Formula, Space group, System, experiment, Functional, Remark, E_form [eV/atom]
KCuH2O2, C2, -, -, MACE-MPA-0+D3(BJ) (machine-learned potential), -, -1.09
ZrMoSe₅, I4mm, -, -, GGA-PBE, -, -0.28
Cd₂ZnS₂Se, P3m1, -, -, GGA-PBEsol, doubtful: it includes the strain energy of another functional's geometry, -0.60
Bi₂OSCl₂, P4̄m2, -, -, SevenNet-l3i5 (machine-learned potential), -, -0.74
Cd2PI, R-3m, -, -, GGA-PBE, -, -0.19
CdHgSTe, R3m, -, -, r²SCAN, -, -0.38
Si2CSn, R3m, -, -, rev-vdW-DF2, -, 0.24
Ti₃MoSi₃Ge, Pmm2, -, -, r²SCAN, doubtful: it includes the strain energy of another functional's geometry, -0.38
RhCo₇, C2/m, -, -, PET-OMat-S (machine-learned potential), -, 0.04
V₂HfMoO₈, Cmmm, -, -, SCAN, doubtful: it includes the strain energy of another functional's geometry, -2.80
SrZrRu6Si4, P6/mmm, -, -, revTPSS, doubtful: it includes the strain energy of another functional's geometry, -0.46
NbTaSi2, P4/mmm, -, -, LDA, doubtful: it includes the strain energy of another functional's geometry, -0.15
In₂AlN₃, C2/c, -, -, LDA, doubtful: it includes the strain energy of another functional's geometry, -0.43
HfMo₂N₃, C2/m, "C2/m configuration, 50% heteroatomic pairs", -, GGA-PBE, doubtful: it includes the strain energy of another functional's geometry, -0.83
ordered LaNi₄Al₀.₅Ga₀.₅, P6̄m2, -, -, MACE-MPA-0 (machine-learned potential), -, -0.42
CsKMgSe₂, P4̄m2, -, -, LDA, -, -0.83
ZrTe₂, Pa3̄, -, "ZrTe2 (P-3m1): formation enthalpy -294.1 kJ/mol (powder, 298.15 K, fluorine combustion calorimetry)", LDA, -, -0.63
Mn₂NiAuSb₂, R3m, -, -, revPBE, doubtful: it includes the strain energy of another functional's geometry, -0.10
In₃P₂Sb, P3m1, -, -, PBE+D4, -, -0.11
AuTlS2, P3m1, -, -, PBE+D3(BJ), -, -0.03
As₈Se₉, R3̄m, -, -, PBE+D3(BJ), -, -0.11
H₂O, P4₂nm, -, "H2O (ice, P63/mmc): formation enthalpy -70.4 kcal/mol (273 K, at 0 C, from gaseous H2 and O2)", r²SCAN+D3(BJ), -, -1.06
LuYTa₂O₈, P2, -, -, GGA-PBE, -, -3.25
ReWS₂Se₂, P3m1, -, -, PBE+D3(BJ), -, -0.50